When Hf<sub>36</sub>SnSi<sub>17</sub>C<sub>18</sub> (P-6m2) is calculated with r2SCAN, the average volume per atom is 16 Å^3/atom. We ran r2SCAN+rVV10 on In<sub>4</sub>Se (I4/m) and found that its D<sub>calc</sub> is 7.03 g/cm³, its energy relative to competing phases is 115 meV per atom, its energy of cohesion is 2.80 eV per atom and its density of states at the Fermi level is 0.38 per eV per atom. When K<sub>2</sub>CeTe<sub>3</sub>O<sub>12</sub> (R-3m) is calculated with HSE06, the theoretical E<sub>g</sub> (direct) is 3.48 eV and the theoretical E<sub>gap</sub> with SO coupling is 3.45 eV. When a Ti<sub>8</sub>C<sub>3</sub>N<sub>2</sub>(110) slab (C2/m) is calculated with r2SCAN, the WF is 3.3 eV. When ordered Mg<sub>0.4</sub>Cd<sub>0.6</sub>S (I-4m2) (start: r²SCAN) is calculated with G0W0@r2SCAN, the smallest vertical quasi-particle gap at the G₀W₀ level with an r²SCAN reference is 3.36 eV and the r2SCAN-based G0W0 direct–fundamental gap difference is 0.00 eV. We ran r2SCAN on a Ga<sub>26</sub>VN<sub>27</sub>(100) slab (Fm-3m) and found that its E<sub>vac</sub> − E<sub>VBM</sub> is 4.0 eV. When the (21-30) surface of hcp Hf (P63/mmc) is calculated with r2SCAN+rVV10, the surface formation energy is 2.3 J/m2. When Sr<sub>4</sub>SnO<sub>6</sub> (R-3c) is calculated with r2SCAN for the defects, against the other code's G0W0 band edges, the p-type pinning energy E<sub>pin</sub>(p) − E<sub>VBM</sub>(G₀W₀) is 1.83 eV and the n-type dopability limit E<sub>C</sub> − E<sub>F</sub> (E<sub>C</sub> from one-shot GW) is 1.15 eV. When FeB-type TiSi (Pnma) is calculated with PBEsol, the total magnetic moment per atom is 0.0 μB per atom. When AgBi3S5 (C2/m) is calculated with HSE06, the theoretical E<sub>g</sub> (direct) is 1.20 eV, the theoretical E<sub>gap</sub> with SO coupling is 0.69 eV, the D<sub>calc</sub> is 6.57 g/cm³ and the energy relative to competing phases is -1 meV per atom. Experiment gives AgBi3S5 (C2/m) a band gap of 0.6 eV (polycrystal, 295 K, diffuse reflectance absorption edge) and a density of 6.8 g/cm³ (pycnometer). We ran PBEsol on Ta4ZnB (#124) and found that its bulk modulus B is 219 GPa. When CaGeSe<sub>2</sub> (P2<sub>1</sub>/c) is calculated with r2SCAN+rVV10, the total magnetic moment per atom is 0.0 μB per atom. When a Sr<sub>2</sub>CuO<sub>3</sub>(001) slab (Immm) is calculated with r2SCAN+U+rVV10, the E<sub>vac</sub> − E<sub>VBM</sub> is 3.1 eV. We ran r2SCAN on Ti12Ga8N3 (R32) (no spin) and found that its average volume per atom is 14 Å^3/atom. We ran r2SCAN, against HSE06's band edges on interstitial Sb in pyrochlore Sc2Si2O7 (Fd-3m) and found that its donor transition level below the conduction band minimum is 1.47 eV and its ionisation energy of the defect's deepest level with respect to the closer band edge is 2.10 eV. We ran a learned potential, harmonic, on a structure that the potential relaxed and DFT didn't on SnSeS (P2<sub>1</sub>/c) and found that its lowest zone-center optical phonon frequency (MLIP, imaginary shown as negative) is 40 cm^-1, its maximum phonon frequency at Γ from a machine-learned interatomic potential (no NAC) is 377 cm^-1, its lowest cell-doubling zone-boundary phonon frequency (MLIP, imaginary modes shown as negative) is 22 cm^-1, its MLIP minimum phonon frequency ω<sub>min</sub> (negative if imaginary, otherwise 0) is 0 cm^-1, its phonon ω<sub>max</sub> (MLIP) is 378 cm^-1 and its ⟨ω<sub>ph</sub>⟩ (ML potential) is 172 cm^-1. We ran derived from HSE06, and from the study of self-trapping (r2SCAN, with the carrier's self-interaction removed), with any spin-orbit correction on bixbyite In<sub>2</sub>O<sub>3</sub> (Ia-3) and found that its theoretical separation of the self-trapped hole level from the CBM (any SOC correction included in the gap) is 1.48 eV. When tetragonal SrTiO3 (I4/mcm) is calculated with r2SCAN, the r2SCAN electronic dielectric constant is 5.65. In experiments on SrTiO3 (cubic perovskite, Pm-3m), the electronic permittivity is 5.1 (single crystal, ellipsometry). When AgCuGeSe<sub>3</sub> (Cc) is calculated with r2SCAN, the formation enthalpy is -0.3 eV per atom. When Y3C (Immm) is calculated with r2SCAN, the shear elastic modulus is 38 GPa and the modulus of elasticity in tension is 94 GPa. When a EuMg<sub>2</sub>Ag(130) slab (Cmcm) is calculated with r2SCAN, the surface formation energy is 0.8 J/m2. We ran r2SCAN on Mg3TiO2(BO3)2 (P21/m) and found that its total magnetic moment per atom is 0.0 μB per atom. We ran r2SCAN on Ba2Mg3Si4 (C2/m) (remark: the magnetic order is undecided) and found that its total magnetic moment per atom is 0.1 μB per atom. We ran r2SCAN on the (20-1) surface of Ag4TeO5 (C2/c) (remark: may be polar) and found that its surface formation energy is 0.6 J/m2. When a Ti<sub>2</sub>FeRu<sub>2</sub>Rh<sub>3</sub>B<sub>2</sub>(210) slab (Pbam) is calculated with r2SCAN, the surface formation energy is 2.6 J/m2. When Mg<sub>2</sub>(BO<sub>3</sub>)F (Pnma) is calculated with a hybrid's calculation of manganese's light (HSE06 ΔSCF on r2SCAN+U's structure, scaled to measurement), the emission energy E<sub>em</sub> of Mn²⁺ is 1.772 eV. When TlAl<sub>16</sub>Sb<sub>15</sub>O<sub>48</sub> (R3) is calculated with optB86b-vdW, the theoretical band gap is 1.5 eV. When BaGdCl5 (C2/c) is calculated with PBEsol, at the ground state's structure, the predicted Ce³⁺ 5d level position below the host CBM is 1.03 eV. We ran r2SCAN+rVV10 on a NbW(111) slab (Cmmm) and found that its WF is 4.7 eV. We ran r2SCAN on MnPt<sub>6</sub>Sb (Fm-3m) and found that its shear elastic modulus is 59 GPa and its modulus of elasticity in tension is 163 GPa. We ran HSE06 on rock-salt CaS (Fm-3m) and found that its total magnetic moment per atom is 0.0 μB per atom. When HgSbP (P3m1) is calculated with r2SCAN+D4, the average volume per atom is 30 Å^3/atom.